Calculated properties

the barium calcium lead oxide BaCaPb$_{2}$O$_{6}$ [P4/mmm, #123] was studied in r2SCAN (remark: doubtful: it includes the strain energy of another functional's geometry), where its formation enthalpy equals -1.82 eV/atom. C14 Laves phase TiFe$_{2}$ [P6$_{3}$/mmc, #194] was studied in PBE, where its V/N equals 12.7 A^3/atom. As measured, TiFe2 (P63/mmc) has a volume of 13.00 Å³/atom (diffraction). Within r2SCAN, the niobium titanium oxide NbTi$_{3}$O$_{8}$ [Pmm2, #25] ((010) biaxial strain, ε = +2.4%) (remark: doubtful) is found to have a DOS within ~0.4 eV of E$_{F}$ of 0.320 states/eV per atom. Within PBEsol, orthorhombic perovskite BaTiO$_{3}$ is found to have a V/N of 12.8 A^3/atom. Measurements on BaTiO3 (Amm2) find a volume of 12.87 Å³/atom (diffraction).